First-principles data

1. cubic Cu3InPd4 (space group Im-3m): r²SCAN electrical resistivity at 300 K 4.5 micro-ohm cm
2. orthorhombic S2SeZn3 (space group Cmc21): HSE06 calculated band-gap energy 2.72 eV
3. TlTe2 (space group I4/mmm): r2SCAN+rVV10 mass per unit volume 6.99 g/cm^3, energy above the lowest-energy combination of other phases 64 meV atom⁻¹, crystal binding energy relative to isolated atoms 2.58 eV atom⁻¹, electronic DOS g(EF) 0.32 per eV per atom
4. hexagonal ClCsO6P4 (space group P6/mmm): r2SCAN+rVV10 mass per unit volume 3.26 g/cm^3, energy above the lowest-energy combination of other phases 153 meV atom⁻¹, crystal binding energy relative to isolated atoms 4.53 eV atom⁻¹
5. ThSiSe (space group I4/mmm): r²SCAN mass per unit volume 7.92 g/cm^3, energy above the lowest-energy combination of other phases -19 meV atom⁻¹, crystal binding energy relative to isolated atoms 5.73 eV atom⁻¹, electronic DOS g(EF) 0.13 per eV per atom [experiment: ThSiSe (tetragonal, P4/nmm): density 7.99 g/cm³ (X-ray density)]
6. rhombohedral AgNbO3 (space group R3c): HSE06 calculated Eg (direct) 3.57 eV [experiment: AgNbO3 (Pbcm): optical gap 2.8 eV (roughly, at an unstated temperature, by optical absorption, on a polycrystal)]
7. trigonal Ba2CaSb2 (space group P-3m1): r2SCAN+rVV10 static k value 17.4
8. RbKCeTeO6 (space group F-43m): the Bethe-Salpeter equation (on r2SCAN's bands) Bethe-Salpeter binding energy Eb of the first singlet exciton 0.965 eV, splitting between the lowest singlet and the lowest bright exciton 301 meV, total oscillator strength of the lowest bright exciton 1.05 per nm³, singlet–triplet energy gap ΔEST 1.2 meV
9. cubic Cs3S3Sb (space group P213): r2SCAN+rVV10 mass per unit volume 3.84 g/cm^3, energy above the lowest-energy combination of other phases -84 meV atom⁻¹, crystal binding energy relative to isolated atoms 3.24 eV atom⁻¹
10. trigonal C2Ca2F2KNaO6 (space group P-3m1): HSE06 calculated band-gap energy 5.74 eV
11. TiSnO3Te (space group R-3): r²SCAN net magnetic moment μ 0.00 Bohr magnetons per atom
12. NaTlBi2 (space group P4/mmm): r2SCAN+rVV10 energy above the lowest-energy combination of other phases 13 meV atom⁻¹, electronic DOS g(EF) 0.39 per eV per atom
13. orthorhombic H6LaNaRh (space group Pmmm), wavelength: 633, thickness: 10: r2SCAN+rVV10, for the best-conducting or the mean polarisation lowest plasmon energy for the electric field along the most conductive direction or averaged over directions 2.40 eV, interband onset energy (interband ε₂ = 1, best-conducting or average polarisation) 3.06 eV
14. hexagonal BBeMo (space group P63/mmc): r²SCAN ρph(300 K) along the best-conducting direction (r2SCAN) 7.93 micro-ohm cm, resistivity ratio of the least conductive to the most conductive direction at the r2SCAN level 1.47, r2SCAN electron-phonon resistivity at 77 K in the Ziman approximation 0.85 micro-ohm cm, phonon-limited temperature coefficient of resistivity α (r2SCAN, 300 K) 0.431 % per K, r2SCAN Drude scattering time τ at 300 K 13.6 fs, ħω_p (r²SCAN) 5.97 eV
15. rhombohedral BiCs3O6Te (space group R3m): HSE06 calculated Eg (direct) 2.90 eV, mass per unit volume 5.86 g/cm^3, energy above the lowest-energy combination of other phases 178 meV atom⁻¹
16. TlCdF3 (space group Pm-3m): r2SCAN, of the electrons alone, at long wavelengths refractive index (RI) 1.743, birefringence 0.000
17. orthorhombic Cd2PdSr (space group Cmcm): r²SCAN average volume per atom 24.1 Å^3/atom
18. tetragonal KPd2Si2 (space group I4/mmm), wavelength: 633, thickness: 10: PBE CIELAB chroma 13, solar absorptance of a flat surface 37 %, daylight transmission through a film of thickness 10 nm 46 %, spectral bandwidth of optical hyperbolicity 0.00 eV
19. trigonal CMgN2V2 (space group P-3m1): r²SCAN net magnetic moment μ 0.00 Bohr magnetons per atom
20. BeSnF4 (space group Pbcn): r2SCAN+rVV10 net magnetic moment μ 0.00 Bohr magnetons per atom
21. cubic Cl6CuRb2Sb (space group Fm-3m): r2SCAN+rVV10 net magnetic moment μ 0.00 Bohr magnetons per atom
22. trigonal GaK2Pb6 (space group P-3m1): isotropic Eliashberg theory in PBEsol superconducting critical temperature Tc from the isotropic Eliashberg equations 3.2 K
23. tetragonal CaCl2 (space group P42/mnm): time-dependent LDA main peak position of the TDDFT energy-loss function 18.7 eV
24. orthorhombic CaCl2O4 (space group Ccce): r2SCAN+rVV10 static k value 5.5
25. trigonal AgSe2Sm (space group P3m1): r2SCAN+rVV10 hole effective mass in the heaviest direction 0.91 m0, hole density-of-states effective mass 1.51 m0, VB1–VB2 splitting at the VBM 0.00 eV, minimum energy spacing between the highest and second-highest valence bands near the band edge 0.00 eV
26. RaPdHgIn2 (space group I4mm): isotropic Eliashberg theory in PBEsol superconducting critical temperature Tc from the isotropic Eliashberg equations 1.4 K
27. hexagonal OSr (space group P63/mmc): r2SCAN+rVV10 average volume per atom 17.0 Å^3/atom [experiment: OSr (Fm-3m): volume 17.18 Å³/atom (diffraction)]
28. tetragonal InPb2Sc (space group P4/mmm): r2SCAN+rVV10 net magnetic moment μ 0.00 Bohr magnetons per atom
29. rhombohedral La2S (space group R-3m): r²SCAN mass per unit volume 5.22 g/cm^3, electronic DOS g(EF) 0.855 per eV per atom
30. orthorhombic Ca4Cu3IrN4 (space group Cmmm): PBEsol average volume per atom 15.2 Å^3/atom
31. trigonal La4O5Pt (space group P-3m1): r²SCAN bulk modulus B0 112 GPa
32. monoclinic AgGe2S4Tm (space group Cm): r2SCAN+rVV10 E_f -0.88 eV atom⁻¹